Computed values

According to DFT (PBE), beryl (Be3Al2Si6O18) has a second-order elastic constant C33 of 264 GPa, a second-order elastic constant C44 of 60.1 GPa and a second-order elastic constant C66 of 82.1 GPa. Measurements on Be3Al2Si6O18 (P6/mcc) find a C33 of 277.6 GPa (beryl, single crystal, 298 K), a C44 of 66.1 GPa (hexagonal, single crystal, 298 K) and a C66 of 97.25 GPa (beryl). According to r²SCAN+rVV10, colquiriite-type LiSAF has a second-order elastic constant C33 of 107 GPa, a second-order elastic constant C44 of 47.9 GPa and a second-order elastic constant C66 of 33.2 GPa. At the BLYP level, hcp thulium shows a second-order elastic constant C33 of 86.4 GPa, a second-order elastic constant C44 of 27.8 GPa and a second-order elastic constant C66 of 27.6 GPa. When Tm (P63/mmc) is measured, the C33 is 81.5 GPa (ultrasonic velocities at room temperature) and the C44 is 28.2 GPa (ultrasonic velocities at room temperature). At the revTPSS level, Cr3Si (trichromium silicide) in Pm-3n shows a second-order elastic constant C33 of 536 GPa, a second-order elastic constant C44 of 155 GPa and a second-order elastic constant C66 of 155 GPa. In the lab, it shows a C44 of 129 GPa. At the AM05 level, chalcopyrite CuGaTe2 in I-42d shows a second-order elastic constant C33 of 76.6 GPa, a second-order elastic constant C44 of 35.7 GPa and a second-order elastic constant C66 of 35.9 GPa. At the AM05 level, Be2C (beryllium carbide) in Fm-3m shows a second-order elastic constant C33 of 577 GPa, a second-order elastic constant C44 of 212 GPa and a second-order elastic constant C66 of 212 GPa. According to HSEsol, θ-copper dialuminide in I4/mcm has a second-order elastic constant C33 of 220 GPa, a second-order elastic constant C44 of 14.7 GPa and a second-order elastic constant C66 of 59.7 GPa. At the BEEF-vdW level, cubic Laves phase Fe2Zr shows a second-order elastic constant C33 of 218 GPa, a second-order elastic constant C44 of 84.2 GPa and a second-order elastic constant C66 of 84.2 GPa. According to DFT (r2SCAN), fluorite calcium fluoride has a second-order elastic constant C33 of 172 GPa, a second-order elastic constant C44 of 35.4 GPa and a second-order elastic constant C66 of 35.4 GPa. When CaF2 (Fm-3m) is measured, the C44 is 34.7 GPa (fluorite, single crystal, 293 K, ultrasonic) and the C66 is 33.8 GPa (fluorite, single crystal). At the vdW-DF3-opt2 level, pyrite-type nickel disulfide in Pa-3 shows a second-order elastic constant C33 of 159 GPa, a second-order elastic constant C44 of 56.5 GPa and a second-order elastic constant C66 of 56.5 GPa. According to PBE0, rock salt europium sulfide in Fm-3m has a second-order elastic constant C33 of 122 GPa, a second-order elastic constant C44 of 28.3 GPa and a second-order elastic constant C66 of 28.3 GPa. In experiments on it, the C44 is 27 GPa (ultrasonic velocity). At the optB86b-vdW level, altaite (lead telluride) shows a second-order elastic constant C33 of 120 GPa, a second-order elastic constant C44 of 13.8 GPa and a second-order elastic constant C66 of 13.8 GPa. Experimentally, it has a C44 of 14.9 GPa (at 10 K). According to PBE0, osbornite (titanium nitride) has a second-order elastic constant C33 of 641 GPa, a second-order elastic constant C44 of 187 GPa and a second-order elastic constant C66 of 187 GPa. Experimentally, it has a C44 of 163 GPa (cubic). At the vdW-DF3-opt2 level, cubic sodium sulfide shows a second-order elastic constant C33 of 56.2 GPa, a second-order elastic constant C44 of 18.4 GPa and a second-order elastic constant C66 of 18.4 GPa. Experiment gives Na2S (Fm-3m) a C44 of 21.3 GPa (antifluorite). At the HSEsol level, monoclinic Sn5Cu6 shows a second-order elastic constant C33 of 156 GPa, a second-order elastic constant C44 of 42.2 GPa and a second-order elastic constant C66 of 47.6 GPa. At the vdW-DF2 level, Ba in Im-3m shows a second-order elastic constant C33 of 12.0 GPa, a second-order elastic constant C44 of 9.9 GPa and a second-order elastic constant C66 of 9.9 GPa. Experiment gives it a C44 of 10 GPa (bcc). At the DFT-LDA level, Ca2N (dicalcium nitride) in R-3m shows a second-order elastic constant C33 of 60.7 GPa, a second-order elastic constant C44 of 3.8 GPa and a second-order elastic constant C66 of 40.0 GPa. At the rVV10 level, zinc blende gallium arsenide in F-43m shows a second-order elastic constant C33 of 93.3 GPa, a second-order elastic constant C44 of 48.3 GPa and a second-order elastic constant C66 of 48.3 GPa. Experimentally, it has a C44 of 59 GPa (zincblende). At the revPBE+D3 level, Bi2Ga4O9 (bismuth gallium oxide) in Pbam shows a second-order elastic constant C33 of 197 GPa, a second-order elastic constant C44 of 61.4 GPa and a second-order elastic constant C66 of 68.8 GPa. At the optB88-vdW level, BeTe (beryllium telluride) in F-43m shows a second-order elastic constant C33 of 96.9 GPa, a second-order elastic constant C44 of 49.9 GPa and a second-order elastic constant C66 of 49.9 GPa. At the revPBE level, rock-salt YbSe in Fm-3m shows a second-order elastic constant C33 of 114 GPa, a second-order elastic constant C44 of 27.5 GPa and a second-order elastic constant C66 of 27.5 GPa. According to SCAN, rutile ZnF2 in P42/mnm has a second-order elastic constant C33 of 234 GPa, a second-order elastic constant C44 of 40.7 GPa and a second-order elastic constant C66 of 89.8 GPa. As measured, ZnF2 (P42/mnm) has a C33 of 192.2 GPa, a C44 of 39.5 GPa and a C66 of 80.7 GPa. At the optB88-vdW level, fcc Ca in Fm-3m shows a second-order elastic constant C33 of 22.1 GPa, a second-order elastic constant C44 of 10.5 GPa and a second-order elastic constant C66 of 10.5 GPa. When it is measured, the C44 is 16 GPa. According to PBE0, YAP (yttrium orthoaluminate) has a second-order elastic constant C33 of 389 GPa, a second-order elastic constant C44 of 146 GPa and a second-order elastic constant C66 of 171 GPa. According to r²SCAN+D3, CsCl-type CsBr in Pm-3m has a second-order elastic constant C33 of 32.1 GPa, a second-order elastic constant C44 of 9.6 GPa and a second-order elastic constant C66 of 9.6 GPa. When CsBr (Pm-3m) is measured, the C44 is 7.5 GPa (single crystal, 293 K, ultrasonic). According to r²SCAN+D3, CoSb3 in Im-3 has a second-order elastic constant C33 of 210 GPa, a second-order elastic constant C44 of 58.8 GPa and a second-order elastic constant C66 of 58.8 GPa. According to revPBE+D3, Yb2Ti2O7 in Fd-3m has a second-order elastic constant C33 of 319 GPa, a second-order elastic constant C44 of 91.4 GPa and a second-order elastic constant C66 of 91.4 GPa. According to LDA+U, NaCl-type thulium monotelluride (4f electrons treated as valence) has a second-order elastic constant C33 of 121 GPa, a second-order elastic constant C44 of 21.0 GPa and a second-order elastic constant C66 of 21.0 GPa. Measurements on it find a C44 of 18.6 GPa (single crystal, 300 K). At the r²SCAN0 level, chalcopyrite cadmium tin arsenide in I-42d shows a second-order elastic constant C33 of 84.3 GPa, a second-order elastic constant C44 of 40.2 GPa and a second-order elastic constant C66 of 38.2 GPa. According to OFR2, CdSiP2 in I-42d has a second-order elastic constant C33 of 108 GPa, a second-order elastic constant C44 of 54.6 GPa and a second-order elastic constant C66 of 52.3 GPa. According to HSE06+D3, K in Im-3m has a second-order elastic constant C33 of 5.0 GPa, a second-order elastic constant C44 of 3.3 GPa and a second-order elastic constant C66 of 3.3 GPa. As measured, it has a C44 of 1.88 GPa (single crystal). At the vdW-DF3-opt2 level, C15 V2Ta shows a second-order elastic constant C33 of 263 GPa, a second-order elastic constant C44 of 30.3 GPa and a second-order elastic constant C66 of 30.3 GPa.